Calculated properties

orthorhombic Ca₂Ge | DFT-PBEsol | heat of formation -0.63 eV per atom
A15 Nb₃Rh, neutral Vac_Nb, supercell size: 32 atoms | DFT-PBE | mean outward relaxation of the nearest neighbours around the defect -0.027 Å | maximum displacement of a host atom from its unrelaxed position 0.173 Å
Ta₃CN₂ (space group No. 38) | DFT-PBE | unit cell dimension a 2.934 Å | b lattice parameter 9.225 Å | unit-cell edge length c 5.217 Å | crystal density 13.71 g/cm^3 | mean NN distance 2.101 Å | shortest nearest-neighbor distance 2.048 Å
HfTaB₂ (space group No. 123), N_B (next to 4 Hf and 2 Ta), 1 out of 16 | DFT-r2SCAN | unit cell dimension a 3.303 Å | unit-cell edge length c 4.680 Å | ⟨d⟩ from the doped site to its 6 NNs 2.293 Å | relative change in volume per atom -1.102 %
FeCo3S8 (space group R-3), N substituting for S (next to 3 Co and 1 S), 1 in 16 | DFT-PBEsol | electronic DOS in a window of about ±0.4 eV centered on the Fermi energy 0.477 states/eV per atom | electron spin polarization in an energy window around E_F 42.07 % | total spin moment m_s of the cell 4.675 μB | largest local magnetic moment (spin contribution) 0.687 μB
ReO3-type WO₃ | DFT-PBE | computed E_g 0.62 eV; vs observed: WO3 (P21/c): band gap = 2.7 eV (indirect)
Pb₄Sn₂S₄TeSe (space group No. 38) | DFT (LDA) | m_e* 0.41 m_0
In₂Al₅AsSb₆ (space group No. 1), neutral In_Sb (site 5 of 6), supercell size: 28 atoms | DFT-PBEsol | mean outward relaxation of the nearest neighbours around the defect -0.015 Å | maximum displacement of a host atom from its unrelaxed position 0.179 Å
GeSiO₄ (space group No. 14), (001) facet, 9.4 Å slab | MACE-MPA-0 (machine-learned potential) | specific surface energy 1.53 J/m²
CoNiSi₂, (010) thin film, ~12 Å thick, indexed on the ordered crystal's axes | DFT-PBEsol | computed E_g 0.00 eV
Mg₂SnS₃ (space group No. 164), (101̄0) facet, 16.4 Å slab | optB86b-vdW (remark: doubtful: it includes the strain energy of another functional's geometry) | specific surface energy 0.93 J/m²
YRu₂Si₂ (space group No. 139), (100) facet, 8.3 Å slab | r2SCAN+rVV10 (remark: doubtful: the average over energy may be far from the value at the Fermi level itself, and can even change the other way) | electronic DOS in a window of about ±0.2 eV centered on the Fermi energy 0.689 states/eV per atom
Fe₂PdNiSb₁₂ (space group No. 2) | DFT-PBEsol | computed gap between the highest occupied and lowest unoccupied levels 0.101 eV
RuFe (space group No. 221), (110) facet, 10.5 Å slab | LDA (VWN) | total magnetic moment per atom 1.49 μB/atom
MgCdZn₂Se₃S (space group No. 8) | DFT-PBEsol | cell volume per atom 23.8 Å^3/atom
TaNbP₂ (space group No. 44), S_P (next to 4 Nb and 2 Ta), 1 out of 18 | DFT-PBEsol | unit cell dimension a 3.304 Å | b lattice parameter 3.309 Å | unit-cell edge length c 11.33 Å | ⟨d⟩ from the doped site to its 6 NNs 2.513 Å | relative change in volume per atom -0.105 %
ScGaN₂ (space group No. 59), (010) facet, 4.5 Å slab | DFT (LDA) | CBM depth below vacuum 2.75 eV
RbAlHf₂O₆ (space group No. 123) | mBJ | m_e* 0.63 m_0
TiW₂CN₂ (space group No. 187), neutral C_N, 24-atom supercell, referenced to the pure elements | DFT-PBE (remark: doubtful: it includes the strain energy of another functional's geometry) | defect formation enthalpy ΔH_f 1.44 eV
Al₂BP₃ (space group No. 119), neutral Vac_B, supercell size: 30 atoms | PBE+D3(BJ) (remark: doubtful) | total spin moment m_s of the cell 0.000 μB | largest local magnetic moment (spin contribution) 0.000 μB
2H-TaS₂, freestanding sheet, number of layers: 4 | DFT-PBE | vacuum work function 6.03 eV; vs observed: TaS2 (P63/mmc): work function = 5.6 eV
Cs₂PdPt₂Se₄ (space group No. 69), (110) facet, 5.7 Å slab | HSE06@PBE (remark: doubtful: the cells may differ in a second way, such as a distortion that only some of them made, so their differences needn't come from the stated change) | computed direct gap E_g,dir 1.052 eV
B₃As₂Sb (space group No. 44), (100) facet, 6.9 Å slab | HSE06@PBE | computed E_g 1.17 eV
Al₅PAs₃Sb (space group No. 160), neutral Sb_As (site 2 of 3), supercell size: 70 atoms | DFT-PBEsol | computed max. energy gap near E_F 0.394 eV | computed gap between the highest occupied and lowest unoccupied levels 0.394 eV
Mo₃Sn (space group No. 194), (0001) facet, 4.7 Å slab | DFT-PBEsol | specific surface energy 1.73 J/m²
2H-CuInO₂, (112̄0) facet, 5.0 Å slab | DFT-PBEsol | CBM depth below vacuum 4.28 eV
GeTi₂SnO₈ (space group No. 160) | DFT-PBEsol | Γ-point frequency of the computational cell's topmost phonon branch 1015 cm⁻¹
LiC6 (space group P6/mmm), (10-10) surface, 3.7 Å film | DFT-PBE | electronic DOS in a window of about ±0.2 eV centered on the Fermi energy 0.184 states/eV per atom
Hg₂In₃GaSe₈ (space group No. 5) | DFT-PBEsol | cell volume per atom 27.7 Å^3/atom
4H-Ag (space group No. 194), (0001) facet, 11.7 Å slab | DFT-PBEsol | specific surface energy 1.01 J/m²; vs observed: Ag (Fm-3m): mean surface energy = 1.14 J/m²
NbW2Si6 (space group C222), neutral Si vacancy (next to 3 Nb, 5 Si and 2 W), 36-atom cell | DFT-PBEsol | electronic DOS in a window of about ±0.4 eV centered on the Fermi energy 0.337 states/eV per atom
LaYNb₂O₈ (space group No. 3) | DFT-PBE | computed E_g 3.32 eV